First-principles data

| Crystal | Symmetry | Method | Formation energy from the elements [eV per atom] | observed |
|---|---|---|---|---|
| F₂O₅Te₃ | P2₁ | r²SCAN+rVV10 | -1.38 | - |
| NPdSr | P4₂/mmc | r²SCAN | -0.60 | - |
| ThReN3 | R-3c | r²SCAN+rVV10 | -1.09 | - |
| α-GeO₃Sr | - | r²SCAN | -2.52 | - |
| AgAlTe₂ | Pmc2₁ | r²SCAN | -0.42 | - |
| Cl₄S | P-1 | r²SCAN+rVV10 | -0.29 | - |
| AsBr₆Cs₂Na | Fm-3m | r²SCAN+rVV10 | -1.41 | - |
| As₄Ba₃Pt₂Zn₂ | P-3m1 | r²SCAN+rVV10 | -0.97 | - |
| F₂HLi₃Pd | R3m | r²SCAN | -1.92 | - |
| Ac₃AlN | Pm-3m | r²SCAN | -0.69 | - |
| ILuTe | Pmmn | r²SCAN+rVV10 | -1.54 | - |
| Na₂O₃PbSn | R3 | r²SCAN | -1.43 | - |
| Tl2PbOsO6 | R-3 | r²SCAN | -1.01 | - |
| Ca₃O₁₂Sc₂Zr₃ | Ia-3d | r²SCAN | -3.53 | - |
| CdO₃Si | R-3c | HSE06 | -1.94 | CdO3Si (phase not stated): formation enthalpy = -1189 kJ/mol (298 K) |
| B₂ClH₈K₃ | P-3m1 | r²SCAN+rVV10 | -0.72 | - |
| BiTe2 | P4/nmm | r²SCAN+rVV10 | -0.08 | - |
| half-Heusler LiNZn | - | r²SCAN | -0.38 | formation enthalpy = -137 kJ/mol (powder, high-temperature oxide melt drop solution calorimetry) |
| Ba₂BiPSr | P-6m2 | r²SCANh | -1.06 | - |
| half-Heusler AlGeLi | - | r²SCAN | -0.36 | - |
| HfIr₂Mg | Fm-3m | PBEsol | -0.78 | - |
| TiRh7 | Fm-3m | PBEsol | -0.34 | - |
| Ba3SrSn3Si | Pmm2 | PBEsol | -0.64 | - |
| TcN | P63/mmc | r²SCAN | 0.01 | - |